Computed values

compound  space group  system  theory  remark  result  experiment
LaSH  P-6m2  -  DFT-HSE06  -  V/N 18.1 Å^3/atom  -
Hf3NbRh12  Im-3m  external pressure of 8 GPa  PET-MAD-S 1.6 (machine-learned potential)  -  V/N 14.4 Å^3/atom  -
Rb2SnCl6  Fm-3m  on the lattice of K2SnCl6  BLYP  -  electron band mass 0.56 m_e  -
W2Mo2Se3Te5  P3m1  -  r2SCAN+rVV10  -  theoretical minimum direct energy gap 0.817 eV  -
ZrCo7  Fm-3m  -  DFT-PBEsol  -  lowest Γ-point phonon frequency excluding acoustic modes (imaginary reported as negative) 74.76 cm^-1  -
ZrCoZn5  P4/mmm  -0.8% equibiaxial strain in (001)  DFT-r2SCAN  -  V/N 15.5 Å^3/atom  -
C10H12N2O4  P-1  -  HISS+SOC  -  theoretical Eg 5.63 eV  -
ZrPtS4  P2/m  +1% equibiaxial strain in (100)  r2SCAN+D3(BJ)  -  a 5.725 angstrom; unit cell dimension b 3.651 angstrom; unit cell dimension c 5.977 angstrom; crystallographic density Dx 5.514 g cm⁻³; mean nearest-neighbour distance 2.451 angstrom; d_min(Zr–first shell) 2.561 angstrom  -
Ti2Mo8AlNi  P-1  -  PET-OMat-S (machine-learned potential)  -  polycrystalline shear modulus in the Voigt-Reuss-Hill approximation 59.92 GPa; polycrystalline Young's modulus (Hill) 162.9 GPa; polycrystalline Poisson's ratio ν (Hill average) 0.359; longitudinal sound speed in the polycrystalline material 5.649 km s⁻¹; isotropic aggregate VS 2.650 km s⁻¹; Debye characteristic temperature from elastic data 357.1 K  -
CoSb2MnO6  C2/c  -  PBE+U  -  formation energy per atom -1.62 eV per atom  -
delta-TaN  -  external pressure of 7.5 GPa  LAK  -  V/N 10.7 Å^3/atom  TaN (P6/mmm) at ambient pressure: volume 11.28 Å³/atom (diffraction)
HMnOBr  Cmc2_1  -  DFT-r2SCAN  -  V/N 14.8 Å^3/atom  -
Ga5AsSb4  I-4  +1.5% equibiaxial strain in (110)  DFT-r2SCAN  -  V/N 28.1 Å^3/atom  -
C8H4N2S2  P2_1/c  -  r2SCAN+D4  doubtful  electron band mass 3.83 m_e  -
Ba2GeO4  Ama2  -  DFT-r2SCAN  -  electron band mass 0.41 m_e  -
InAl3Sb3As  P3m1  -  DFT-r2SCAN  -  V/N 29.1 Å^3/atom  -